Within r²SCAN, MgHg2Zn3Te6 in P3m1, trigonal (-3.6% (10-10) biaxial strain, out-of-plane dimension fixed) is found to have a harmonic average of the effective mass of holes over crystal directions of 0.251 m0, an energy relative to the unstrained structure of 28.75 meV per atom and a mean in-plane normal stress in the tension-positive convention of -4.283 GPa.
In experiments on unstrained SrZnO2 (Pnma), the volume is 13.90 Å³/atom (diffraction). SrZnO2 in R-3m (+2% biaxial strain in the (10-10) plane) was studied in HSE06, where its mean atomic volume equals 19.4 Å^3/atom.
Within EAM (force field), WTi4 in C2/m is found to have a lowest zone-centre optic mode frequency (negative when imaginary) of 94.78 cm^-1.
NaClF6 in R-3, rhombohedral was studied in r²SCAN, where its heat of formation equals -1.19 eV per atom.
In3Al3P5Sb in P3m1 (+3% biaxial strain in the (10-10) plane) was studied in r²SCAN, where its mean atomic volume equals 25.3 Å^3/atom.
Within MACE-MPA-0 (machine-learned potential), Mg2Sc2MnS6 in C2/m is found to have a G_VRH of 37.87 GPa, an E_VRH of 93.66 GPa, a Poisson's ratio (Voigt–Reuss–Hill average) of 0.237, a speed of sound (longitudinal, polycrystalline) of 6.050 km/s, a polycrystalline transverse sound velocity of 3.553 km/s and a Debye temperature from elastic constants of 436.3 K.
Within LDA (VWN), CrIr2 in Cmcm, orthorhombic is found to have a calculated VBM–CBM gap of 0.00 eV.
As measured, GeS (Pnma) has a refractive index of 3.5 (single crystal, 298 K, zero-frequency limit, electronic part only). Within HSE06, GeS in P4/nmm is found to have a threshold energy for strong absorption (10 per micrometer) of 1.528 eV, an optical reflectivity at a wavelength of 589 nm of 50.57 %, a 589 nm refractive index of 5.421, a 589 nm extinction coefficient of 1.623, a 193 nm refractive index of 1.157 and a 193 nm extinction coefficient of 2.111.
MnRhCoAl in P-42m was studied in LDA, where its mean atomic volume equals 11.9 Å^3/atom.
CoPt in P-3m1, trigonal was studied in PET-OMat-S (machine-learned potential), where its bulk modulus K equals 212 GPa.
AlCo in Pnma, orthorhombic was studied in LDA, where its density of states within about 0.2 eV of the Fermi energy equals 0.906 states/eV per atom.
Experimentally, HgSe (tiemannite, F-43m) has a density of 8.24 g/cm³ (calculated from X-ray cell). Within HSE06+D3, mercury selenide in Pnma, orthorhombic is found to have a density ρ of 8.071 g/cm^3, a nearest-neighbor distance averaged over all atoms of 2.482 Å, a unit-cell parameter a of 7.456 Å, a lattice parameter b of 6.718 Å, a unit-cell edge length c of 4.593 Å and an average nearest-neighbor distance at the 2-coordinate Se site of 2.486 Å.
In6N4PAs in P3m1, trigonal ((0001) in-plane biaxial strain of +1%) was studied in r²SCAN, where its mean atomic volume equals 19.2 Å^3/atom.
VMnIrRh in Pmmm, orthorhombic ((001) in-plane biaxial strain of +1.5%) was studied in PBEsol (remark: doubtful), where its maximum distance from Mn to its first-shell neighbors equals 2.671 Å and its ε_zz (z normal to the (001) plane) equals -1.451 %.
Within PBEsol, In5SnSb2AsTe in P1, triclinic is found to have a mean atomic volume of 33.7 Å^3/atom.
Within SG4, Ni2AgCu3Al2 in R3m is found to have a density of states within about 0.2 eV of the Fermi energy of 0.395 states/eV per atom.
Within BEEF-vdW, Sc2CrNi9 in P4/mmm, tetragonal (under uniaxial strain of +1.5% in the [001] direction) is found to have a total magnetic moment per atom of 0.09 Bohr magnetons per atom.
Within MS0, Ba4GaTaO8 in Cmmm, orthorhombic is found to have a m_e* of 1.07 m0.
ScCo2Ga4 in R-3m, rhombohedral (in the ScIr2Ga4 lattice) was studied in r²SCAN, where its density of states within about 0.2 eV of the Fermi energy equals 0.608 states/eV per atom, its G_VRH equals 35.14 GPa, its E_VRH equals 91.86 GPa, its C11 equals 137.3 GPa, its C12 equals 62.18 GPa and its C13 equals 44.36 GPa.
Within PET-MAD-S 1.6+D3(BJ) (machine-learned potential), In3GaAs3Sb in Cm is found to have a heat of formation of -0.30 eV per atom.
When CuN3 (I41/a) at ambient pressure is measured, the band gap is 4.17 eV. Within HSE06, copper(I) azide in I41/amd, tetragonal (under an applied pressure of 8 GPa) is found to have a calculated minimum direct energy gap of 1.926 eV.
Within MACE-MPA-0 (machine-learned potential), Al4Ir3RhCo2 in Amm2, orthorhombic is found to have a bulk modulus K of 208 GPa.
Hf2SnSiO8 in Imm2, orthorhombic was studied in SevenNet-0+D3(BJ) (machine-learned potential), where its G_VRH equals 91.29 GPa, its E_VRH equals 239.5 GPa, its Poisson's ratio (Voigt–Reuss–Hill average) equals 0.312, its speed of sound (longitudinal, polycrystalline) equals 6.570 km/s, its polycrystalline transverse sound velocity equals 3.437 km/s and its Debye temperature from elastic constants equals 509.9 K.
Within r²SCAN, 1T-hafnium disulfide is found to have a m_e* of 0.60 m0.
Within PBEsol+DMFT, SrCuSe2 in Cmcm (+2.4% biaxial strain in the (001) plane) is found to have a largest local d moment surviving at long times in the paramagnet of 0.006 Bohr magnetons, a maximum equal-time d-shell moment of 0.420 Bohr magnetons and a quasiparticle mass renormalization of 1.006.
Sc3O in P6322 (+1.5% biaxial strain in the (0001) plane) was studied in WC, where its density of states within about 0.2 eV of the Fermi energy equals 1.425 states/eV per atom.
BaGe3O4 in P-62c, hexagonal ((10-10) in-plane biaxial strain of +1.6%) was studied in r²SCAN, where its harmonic average of the effective mass of holes over crystal directions equals 0.862 m0, its energy relative to the unstrained structure equals 2.625 meV per atom and its mean in-plane normal stress in the tension-positive convention equals 1.626 GPa.
Within HSE06, Ta5W4Mo in P4/mmm (remark: without LO-TO splitting) is found to have a highest-frequency Γ mode without LO–TO splitting of 232 cm^-1.
Li2Al2SiS6 in Cc, monoclinic (in the Li2Ga2SiS6 lattice) was studied in SOGGA (remark: doubtful), where its harmonic average of the effective mass of holes over crystal directions equals 0.964 m0.
Within HSE06, TiNb4 in C2/m, monoclinic is found to have a bulk modulus K of 169 GPa.
La2PdSb2 in P63/mmc, hexagonal (under an applied pressure of 1.5 GPa) was studied in vdW-DF-cx, where its mean atomic volume equals 28.1 Å^3/atom.
Within MACE-MPA-0 (machine-learned potential), Ir2Bi5O12 in C2/m is found to have a lowest zone-centre optic mode frequency (negative when imaginary) of 39.94 cm^-1.